According to DFT-PBEsol, Cu substituting for Co in MoCo2 (Fd-3m) (1 in 16) has a lattice parameter a of 6.536 Å, an average bond length at the dopant site (6 nearest neighbors) of 2.331 Å and an atomic volume change ΔΩ/Ω<sub>0</sub> of 0.392 %.
When Au (Fm-3m) is measured, a = 4.079 Å (298 K) and the density is 19.31 g/cm³ (fcc). At the DFT-PBEsol level, Au shows a lattice parameter a of 4.103 Å, a crystal density of 18.93 g/cm3, a mean NN distance of 2.902 Å and a shortest nearest-neighbor distance of 2.902 Å.
Experiment gives InTe (Fm-3m) a = 6.177 Å (298 K). Experiment gives InTe (I4/mcm) a density of 6.29 g/cm³ (298 K). At the DFT-PBE level, InTe (Fm-3m) shows a lattice parameter a of 6.264 Å, a crystal density of 6.551 g/cm3, a mean NN distance of 3.132 Å and a shortest nearest-neighbor distance of 3.132 Å.
At the DFT-PBE level, orthorhombic ordered TaAs<sub>0.5</sub>P<sub>0.5</sub> (#44) shows a lattice parameter a of 3.378 Å, a b lattice parameter of 3.418 Å and a cell length c of 11.59 Å.
Experimentally, YB4 (P4/mbm) has a = 7.12, c = 4.04 Å (UB4 type). At the DFT (r2SCAN) level, YB4 (P4/mbm) shows a lattice parameter a of 7.103 Å and a cell length c of 4.019 Å.
At the DFT-PBEsol level, Cu-site Ag (AgCu) in trigonal AuCuSb<sub>2</sub> (#164) (1 in 9) shows a lattice parameter a of 4.299 Å, a cell length c of 5.287 Å, an average bond length at the dopant site (8 nearest neighbors) of 2.811 Å and an atomic volume change ΔΩ/Ω<sub>0</sub> of 1.163 %.
According to DFT-PBE, monoclinic ordered Sc<sub>0.75</sub>In<sub>0.25</sub>N (#12) has a lattice parameter a of 14.06 Å, a b lattice parameter of 3.235 Å and a cell length c of 10.65 Å.
According to PBE+D3(BJ), Cd substituting for In (site 2 of 3) in In3GaTe4 (P3m1) (1 in 12) has a lattice parameter a of 4.262 Å, a cell length c of 17.24 Å, an average bond length at the dopant site (4 nearest neighbors) of 2.801 Å and an atomic volume change ΔΩ/Ω<sub>0</sub> of -0.975 %.
At the DFT-PBEsol level, Na-site Mg (MgNa) in rhombohedral NaScO<sub>2</sub> (#166) (under +4.5% of biaxial strain in the (0001) plane, 1 in 7) shows a lattice parameter a of 3.292 Å, a cell length c of 15.49 Å, an average bond length at the dopant site (6 nearest neighbors) of 2.259 Å and an atomic volume change ΔΩ/Ω<sub>0</sub> of -2.483 %.
At the PBE+D3(BJ) level, Ga-site Co (CoGa) in rhombohedral ordered In<sub>0.5</sub>Ga<sub>0.5</sub>Se (#160) (1 in 7) shows a lattice parameter a of 3.903 Å, a cell length c of 24.00 Å, an average bond length at the dopant site (4 nearest neighbors) of 2.409 Å and an atomic volume change ΔΩ/Ω<sub>0</sub> of -1.190 %.
According to DFT-PBE, trigonal Y<sub>3</sub>C<sub>2</sub>I (#164) has a lattice parameter a of 3.734 Å, a cell length c of 10.44 Å, a crystal density of 5.504 g/cm3, a mean NN distance of 2.613 Å and a shortest nearest-neighbor distance of 2.419 Å.
According to DFT-PBEsol, trigonal ordered NiP<sub>0.5</sub>As<sub>0.5</sub> (#156) has a lattice parameter a of 3.497 Å and a cell length c of 4.913 Å.